Calculated properties

ScZrVNi3 (space group R3m) by r2SCAN meta-GGA -> site-resolved magnetic moment (Zr) 0.05 μ_B, site-resolved magnetic moment (V) 0.79 μ_B, site-resolved magnetic moment (Ni) 0.22 μ_B
YTiZn4 (space group F-43m) by r2SCAN meta-GGA -> site-resolved magnetic moment (Y) 0.28 μ_B, site-resolved magnetic moment (Ti) 1.60 μ_B
Zn3MnO4 (space group Pmn2_1) by r²SCAN+U -> site-resolved magnetic moment (Mn) 4.06 μ_B
NiPd2Pt (space group P4/mmm) by r2SCAN meta-GGA -> site-resolved magnetic moment (Ni) 1.01 μ_B, site-resolved magnetic moment (Pd) 0.32 μ_B, site-resolved magnetic moment (Pt) 0.36 μ_B
RbCoInCl6 (space group C2) by r²SCAN+U+rVV10 -> site-resolved magnetic moment (Co) 2.68 μ_B
RbPdNp2S4 (space group Cmcm) by r2SCAN meta-GGA -> site-resolved magnetic moment (Pd) -0.19 μ_B, site-resolved magnetic moment (Np) 3.41 μ_B
Rb2AgU3Se8 (space group Cm) by r²SCAN+rVV10 -> site-resolved magnetic moment (Ag) -0.03 μ_B
Zr4MnFe3 (space group P4/mmm) by r2SCAN meta-GGA -> site-resolved magnetic moment (Mn) 3.55 μ_B
Sc5Ga2Bi (space group I4/mcm) by r2SCAN meta-GGA -> site-resolved magnetic moment (Bi) -0.04 μ_B
GaCr2Ti2S8 (space group Imm2) by r2SCAN meta-GGA -> site-resolved magnetic moment (Cr) 2.68 μ_B, site-resolved magnetic moment (Ti) 0.45 μ_B
BiMnO3 (space group Pnma) by r²SCAN+U -> site-resolved magnetic moment (Mn) 3.41 μ_B [observed: BiMnO3 (monoclinic perovskite, C2): ordered moment 3.2 μB (for Mn, 20 K, neutron powder diffraction)]
Sr2NiRh4As3 (space group P-4m2) by r2SCAN meta-GGA -> site-resolved magnetic moment (Ni) 0.73 μ_B
Cs4PaO2(CO3)3 (space group C2/c) by r2SCAN meta-GGA -> site-resolved magnetic moment (Pa) 0.17 μ_B
Fr2NaCaF6 (space group Fm-3m) by r2SCAN meta-GGA -> site-resolved magnetic moment (Fr) 0.05 μ_B, site-resolved magnetic moment (F) 0.15 μ_B
Hf2CuAl3 (space group P6_3/mmc) by r2SCAN meta-GGA -> site-resolved magnetic moment (Hf) 0.35 μ_B, site-resolved magnetic moment (Cu) 0.03 μ_B
K3Eu(BO3)2 (space group Pnnm) by r2SCAN meta-GGA -> site-resolved magnetic moment (Eu) 5.96 μ_B
PdRhIrO6 (space group P-31c) by r2SCAN meta-GGA -> site-resolved magnetic moment (Pd) -0.24 μ_B, site-resolved magnetic moment (Rh) 0.35 μ_B, site-resolved magnetic moment (Ir) 0.62 μ_B, site-resolved magnetic moment (O) 0.15 μ_B
Fe2NiAl (space group F-43m) by r2SCAN meta-GGA -> site-resolved magnetic moment (Ni) 0.59 μ_B, site-resolved magnetic moment (Al) -0.08 μ_B
MgNi14Cu (space group Amm2) by r2SCAN meta-GGA -> site-resolved magnetic moment (Mg) -0.03 μ_B
Ni3CoSe2S2 (space group Cmm2) by r2SCAN meta-GGA -> site-resolved magnetic moment (Co) 1.56 μ_B
Na2PbUCl8 (space group P2/m) by r²SCAN+U -> site-resolved magnetic moment (U) 1.87 μ_B
CoPd4Pt (space group C2/m) by r2SCAN meta-GGA -> site-resolved magnetic moment (Co) 2.37 μ_B, site-resolved magnetic moment (Pt) 0.40 μ_B
Sc2Ni17 (space group R-3m) by r2SCAN meta-GGA -> site-resolved magnetic moment (Sc) -0.14 μ_B
Zr2CuZn3 (space group P6_3/mmc) by r2SCAN meta-GGA -> site-resolved magnetic moment (Zr) 0.75 μ_B, site-resolved magnetic moment (Cu) 0.07 μ_B
quaternary Heusler MnFeCoGe by r2SCAN meta-GGA -> site-resolved magnetic moment (Mn) 2.97 μ_B, site-resolved magnetic moment (Fe) 0.21 μ_B, site-resolved magnetic moment (Co) 1.04 μ_B [observed: ordered moment 1.95 μB (polycrystal, for Mn, 295 K, XMCD sum rules), ordered moment 0.82 μB (polycrystal, for Co, 295 K, XMCD sum rules)]
Tl3Cu2CdF9 (space group P-3m1) by r2SCAN meta-GGA -> site-resolved magnetic moment (Cu) 0.77 μ_B
Gd2Bi2O7 (space group Fd-3m) by r2SCAN meta-GGA -> site-resolved magnetic moment (Gd) 6.88 μ_B, site-resolved magnetic moment (Bi) -0.06 μ_B
Fe2Rh5ZnB2 (space group P4/mbm) by r2SCAN meta-GGA -> site-resolved magnetic moment (Fe) 3.51 μ_B, site-resolved magnetic moment (B) -0.04 μ_B
Ag2MnAuCl6 (space group P1) by r²SCAN+U+rVV10 -> site-resolved magnetic moment (Mn) 4.29 μ_B, site-resolved magnetic moment (Au) -0.08 μ_B
Fe6AlSi (space group P4/mmm) by r2SCAN meta-GGA -> site-resolved magnetic moment (Al) -0.17 μ_B, site-resolved magnetic moment (Si) -0.18 μ_B
InNpCl5 (space group C2/c) by r²SCAN+U -> site-resolved magnetic moment (Np) 2.87 μ_B
Fe2CoZnN (space group P4/mmm) by r2SCAN meta-GGA -> site-resolved magnetic moment (Fe) 2.27 μ_B, site-resolved magnetic moment (Co) 1.26 μ_B, site-resolved magnetic moment (Zn) -0.12 μ_B, site-resolved magnetic moment (N) 0.05 μ_B